Q: What does DFT-r2SCAN give for GaPt7 (Fm-3m)?
A: The ω_log (r2SCAN) is 8.6 meV, the intrinsic London penetration depth calculated with r²SCAN is 47 nm, the clean-limit coherence length (r2SCAN) is 205 nm, the relative spread of the superconducting gap Δk across the Fermi surface in r2SCAN is 72 %, the λ⟨ω²⟩ (r2SCAN) is 75 meV² and the thermodynamic critical field Hc at 0 K is 27 mT.

Task: estimate the linear response in PBEsol result for Be2Hf (P63/mmc).
Answer: λ 0.23

Task: estimate the a calculation of effective masses (r²SCAN on LDA's structure, without spin-orbit coupling) result for WZn3N4 (I-42m).
Answer: effective electron mass mn* in the direction of lowest mass 0.60 m_e, effective electron mass mn* in the direction of largest mass 2.28 m_e, conduction-band density of states effective mass 1.73 m_e, splitting between the lowest and next conduction bands at the conduction band minimum 0.01 eV, closest approach in energy of the next band to the lowest conduction band in the vicinity of the CBM 0.00 eV and avg. mh* 1.30 m_e

Q: What does PBE0 give for ScSiO2(PO4) (P1)?
A: The computed E_gap is 7.68 eV.

Q: What does DFT-r2SCAN give for Ba2LaAsO6 (Fm-3m)?
A: The volumetric mass density is 6.52 g/cc, the ΔE vs. competing phases is 78 meV/atom and the atomisation energy per atom is 5.56 eV/atom.

Task: estimate the DFT-HSE06 result for In2CaO4 (Fd-3m).
Answer: enthalpy of formation -2.04 eV/atom

Q: What does DFT-HSE06 give for TiPO3N (Ama2)?
A: The computed smallest direct band-gap energy Eg,dir is 3.07 eV.

Q: What does DFT-r2SCAN give for Mo3Rb2O10 (C2/c)?
A: The volumetric mass density is 3.88 g/cc, the ΔE vs. competing phases is -6 meV/atom and the atomisation energy per atom is 5.33 eV/atom.

Q: What does DFT-HSE06 give for BiNaCs2 (P63/mmc)?
A: The computed smallest direct band-gap energy Eg,dir is 0.61 eV.

Task: estimate the DFT-r2SCAN result for ordered Sr0.5Ca0.5TeO3 (P-1).
Answer: atomic volume 16.3 Å^3/atom

Task: estimate the DFT-HSE06 result for ZnK2GeS4 (P42/nnm).
Answer: computed E_gap 2.51 eV

Q: What does DFT-HSE06 give for TlLiO (R-3m)?
A: The computed smallest direct band-gap energy Eg,dir is 2.04 eV.

Q: What does r²SCAN+rVV10 give for Sc2MgS4 (C2/m)?
A: The volumetric mass density is 2.86 g/cc and the atomisation energy per atom is 5.27 eV/atom.

Q: What does r²SCAN+rVV10 give for In3SeS2 (Cm)?
A: The enthalpy of formation is -0.68 eV/atom.

Task: estimate the DFT-r2SCAN result for Be2Ni3Y (P6/mmm).
Answer: room-temperature resistivity 11.8 micro-ohm cm

Q: What does DFT-r2SCAN give for Pb2Tl2O3 (I213)?
A: The CBM effective mass is 1.13 m_e.

Task: estimate the r²SCAN+rVV10 result for CaCl2 (Pca21).
Answer: magnetic moment per atom 0.00 μB per atom

Task: estimate the r²SCAN, averaged at 300 K result for CaZr(BO3)2 (R-3).
Answer: avg. mh* 2.37 m_e

Task: estimate the PET-OMAD, harmonic, on a structure that the potential relaxed and DFT didn't result for BaAg2O2 (I41/amd) (element: Ba).
Answer: lowest Γ-point optical phonon frequency from a machine-learned potential (negative if imaginary) 53 cm^-1, MLIP highest zone-center phonon frequency without the non-analytical correction 523 cm^-1, minimum phonon frequency over cell-doubling q-points with a machine-learned interatomic potential (negative values denote imaginary frequencies) 33 cm^-1, most negative phonon frequency (MLIP, 0 if no imaginary modes) 0 cm^-1, highest phonon wavenumber calculated with a machine-learning force field 545 cm^-1 and average vibrational frequency calculated with a machine-learned force field 198 cm^-1

Q: What does PBEsol, from the optical spectrum give for L21 InPd2Sc (wavelength: 633, thickness: 10)?
A: The Drude plasma energy ħω_p is 5.76 eV.

Task: estimate the DFT-r2SCAN result for LiBaSn3 (I4mm).
Answer: atomic volume 28.8 Å^3/atom

Q: What does r²SCAN+rVV10 give for HfLiSe2 (P-3m1)?
A: The computed E_gap is 0.00 eV.

Q: What does DFT-r2SCAN give for Zn2Nb7Y (P4/mmm)?
A: The r2SCAN resistivity of a square wire of width 8 nm at room temperature is 61.1 micro-ohm cm.

Q: What does DFT-PBE give for ordered Ba0.5Sr0.5Mg2 (P63mc)?
A: The enthalpy of formation is -0.10 eV/atom.

Task: estimate the r²SCAN+rVV10 result for TlIF4 (Immm).
Answer: enthalpy of formation -1.65 eV/atom

Task: estimate the DFT-r2SCAN result for BeLiBO3 (P1).
Answer: atomic volume 7.9 Å^3/atom
In the lab, BeLiBO3 (P-1) shows a volume of 8.54 Å³/atom (293 K, diffraction).

Task: estimate the phonons alone in PBEsol, at 300 K result for La2GeSiSe (R3m).
Answer: electron mean free path at room temperature 5.7 nm

Q: What does DFT-HSE06 give for ScZn2NaO4 (R3m)?
A: The computed E_gap is 3.52 eV.

Task: estimate the DFT-r2SCAN result for BiIn13Ba2Te2 (Cmcm).
Answer: atomic volume 31.1 Å^3/atom

Q: What does r²SCAN+rVV10 give for SrZnSb2 (I4/mmm)?
A: The volumetric mass density is 6.00 g/cc, the ΔE vs. competing phases is 5 meV/atom, the atomisation energy per atom is 2.99 eV/atom and the electronic DOS g(EF) is 0.13 per eV per atom.

Task: estimate the DFT-r2SCAN result for PbMgBa (P4/nmm).
Answer: atomic volume 34.2 Å^3/atom

Q: What does r²SCAN+rVV10, averaged at 300 K give for Ag2HgSI2 (Cmc21)?
A: The avg. mh* is 1.68 m_e.